First-principles data

Task: estimate the LDA result for the (110) surface of MgCdTe2 in I-42d (11.4 Å film).
Answer: ionization energy 5.74 eV

Q: What does PET-MAD-S 1.6 (machine-learned potential) give for S substituting for N (next to 2 Hf and 4 Ti) in Hf3TiC2N2 in P4mm (1 in 8)?
A: The substitution energy is 1.26 eV.

Task: estimate the PBE+D3 result for Te substituting for Bi in Na3Bi in Fm-3m (1 in 8).
Answer: substitution energy -0.96 eV

Measurements on Al2CdSe4 (I-4) find a band gap of 3.08 eV (13 K, optical energy gap).
Task: estimate the HSE result for monoclinic Al2CdSe4 in C2.
Answer: calculated band gap 3.11 eV

Task: estimate the r²SCAN result for rhombohedral CHfN3Ti3 in R3m (+4.5% biaxial strain in the (0001) plane).
Answer: density of states within about 0.4 eV of the Fermi level 0.362 states/eV per atom

Q: What does r²SCAN give for Sn substituting for Si (site 1 of 2) in 6R-CaSi2 in R-3m (1 in 16)?
A: The substitution energy is 0.52 eV.

Q: What does r²SCAN give for Ru3Sb in Pm-3m?
A: The lattice constant a is 3.923 Å.

Q: What does GGA-PBE give for orthorhombic ordered NiGe0.5Si0.5 in Pmn21?
A: The lattice constant a is 3.391 Å, the lattice constant b is 5.331 Å, the lattice constant c is 5.741 Å, the density is 6.979 g/cm³, the mean distance to the nearest neighbour is 2.323 Å and the shortest distance between two atoms is 2.279 Å.

Task: estimate the GGA-PBEsol result for an As_Te center (6-fold site) in a sheet of Sc2Te3 (8.33% As substitution) (remark: doubtful: the moment doesn't fit the electron count, so bands are partly filled on this k-mesh).
Answer: net spin moment of the cell 0.541 μB and largest spin moment on one atom 0.042 μB

Q: What does EAM (force field) give for the (10-10) face of trigonal MoW2 in P-3m1 (15.4 Å thin film)?
A: The surface energy is 2.99 J/m2.

Task: estimate the PBEsol+D3(BJ) result for BiSbSeTe2 in R3m.
Answer: shear modulus (Hill average) 32.68 GPa, Young's modulus (Hill average) 82.03 GPa, elastic constant C11 99.09 GPa, elastic constant C12 24.64 GPa, elastic constant C13 43.76 GPa and elastic constant C33 80.05 GPa

Task: estimate the r²SCAN result for a neutral Se-on-Hg antisite in CdHgSSe in Pmm2 (32-atom cell, from the pure elements) (remark: doubtful: it includes the strain energy of another functional's geometry).
Answer: defect formation energy 1.89 eV

Task: estimate the GGA-PBEsol result for the (11-20) surface of AgInSn in P3m1 (6.9 Å film).
Answer: density of states within about 0.2 eV of the Fermi level 0.322 states/eV per atom

Q: What does LDA give for a Hf_Ti center (site 1 of 2) in monoclinic IrPtSi4Ti2 in Pm (doped with 25% hafnium, biaxially strained by +1.5% in the ordered crystal's own (100) plane)?
A: The lattice constant a is 5.063 Å, the lattice constant b is 3.988 Å, the lattice constant c is 5.664 Å, the mean distance from the doped site to its 11 nearest neighbours is 2.824 Å and the change in volume per atom is 1.632 %.

Q: What does PBE+D3(BJ) give for a 2D slab of monoclinic SSeSn in Pm (1-layer-thick film)?
A: The hole mass (harmonic mean over directions) is 0.373 m_e.

Q: What does GGA-PBEsol give for the (100) face of orthorhombic SiTi in Cmmm (5.4 Å thin film)?
A: The surface energy is 1.82 J/m2.

Task: estimate the r2SCAN+rVV10 result for a neutral F interstitial in rutile NiF2 in P42/mnm (24-atom cell, Ni-rich) (remark: doubtful: it includes the strain energy of another functional's geometry).
Answer: defect formation energy 4.35 eV

Q: What does revTPSS give for tetragonal CoCu in P4/mmm (remark: doubtful: it includes the strain energy of another functional's geometry)?
A: The energy of mixing from Co and Cu in the Fm-3m structure is 152.4 meV/atom.

Task: estimate the AM05 result for the (001) face of rutile O2V in P42/mnm (7.0 Å thin film) (remark: doubtful: it includes the strain energy of another functional's geometry).
Answer: surface energy 1.28 J/m2

Q: What does SevenNet-l3i5 (machine-learned potential) give for monoclinic ordered TiNiSi0.75Ge0.25 in Pm?
A: The energy of formation is -0.83 eV/atom.

Q: What does LDA give for a 2D slab of monoclinic MoReS4 in Cc (1-layer-thick film)?
A: The density of states within about 0.2 eV of the Fermi level is 0.591 states/eV per atom.

Q: What does GGA-PBE give for the (11-20) face of rhombohedral Ca2N in R-3m (7.2 Å thin film)?
A: The surface energy is 0.77 J/m2.

Task: estimate the GGA-PBE result for the (110) face of 3C-GaP (9.7 Å thin film).
Answer: mean distance to the nearest neighbour 2.363 Å, distance between the film's outermost nuclei 8.189 Å and shortest distance between two atoms 2.342 Å

Task: estimate the MACE-MPA-0 (machine-learned potential) result for a La_Th center in tetragonal Cu2Si2Th in I4/mmm (1 out of 5).
Answer: substitution energy -0.11 eV